Relaxed structures from a DFT study of 2H-WS2 (P63/mmc) with Zr on 4.17% of the W sites (7.7×10²⁰ cm⁻³); bulk layered crystal, periodic array of neutral dopants, at the undoped r2SCAN+rVV10 lattice

They can include metastable forms, forms that only their symmetry keeps from distorting, and reference structures, such as a clean host or a free molecule. Many lattices were held, and may come from another functional.

A doped cell (48 S, 23 W and 1 Zr atoms), relaxed in r2SCAN+rVV10 on the undoped crystal's lattice:
72
Lattice="0 -10.9829 0 -9.5115 -5.4914 0 0 0 -12.4942" pbc="T T T"
S -7.821 -10.13 -10.957
S -9.506 -7.21 -10.957
S -1.68 -4.639 -10.957
S -7.921 -15.523 -10.941
S -9.506 -12.793 -10.929
S -6.3 -12.838 -10.941
S -4.715 -10.093 -10.941
S -1.58 -10.031 -10.941
S -6.358 -7.34 -10.929
S -3.201 -7.347 -10.941
S -4.786 -4.602 -10.941
S -3.143 -1.848 -10.928
W -9.506 -14.614 -9.373
W -7.873 -11.931 -9.373
W -4.721 -11.92 -9.373
W -1.58 -11.847 -9.373
Zr -9.506 -9.157 -9.374
W -6.287 -9.185 -9.373
W -3.165 -9.157 -9.373
W -7.921 -6.356 -9.373
W -4.78 -6.429 -9.373
W -1.628 -6.439 -9.373
W -6.336 -3.666 -9.373
W -3.214 -3.694 -9.373
S -7.922 -15.523 -7.804
S -9.507 -12.793 -7.817
S -6.3 -12.838 -7.804
S -7.821 -10.13 -7.79
S -4.715 -10.093 -7.804
S -1.58 -10.031 -7.805
S -6.358 -7.339 -7.817
S -3.201 -7.346 -7.805
S -9.506 -7.211 -7.79
S -4.786 -4.602 -7.805
S -1.68 -4.638 -7.79
S -3.143 -1.848 -7.817
S -7.926 -11.898 -4.692
S -4.755 -11.898 -4.691
S -6.341 -9.153 -4.692
S -3.171 -9.152 -4.691
S 0 -9.152 -4.691
S -7.927 -6.406 -4.692
S -4.756 -6.407 -4.691
S -1.586 -6.406 -4.692
S -6.341 -3.661 -4.691
S -3.171 -3.661 -4.692
S 0 -3.661 -4.692
S -1.585 -0.915 -4.692
W -6.341 -12.813 -3.126
W -7.926 -10.067 -3.126
W -4.756 -10.068 -3.126
W -1.585 -10.067 -3.126
W -6.342 -7.322 -3.126
W -3.171 -7.321 -3.126
W 0 -7.321 -3.126
W -7.927 -4.576 -3.126
W -4.756 -4.576 -3.126
W -1.585 -4.576 -3.126
W -3.17 -1.831 -3.126
W 0 -1.83 -3.126
S -7.926 -11.898 -1.56
S -4.755 -11.898 -1.56
S -6.341 -9.153 -1.56
S -3.17 -9.152 -1.561
S 0 -9.152 -1.56
S -7.927 -6.406 -1.56
S -4.756 -6.407 -1.56
S -1.586 -6.406 -1.56
S -6.341 -3.661 -1.561
S -3.171 -3.661 -1.56
S 0 -3.661 -1.559
S -1.585 -0.915 -1.56
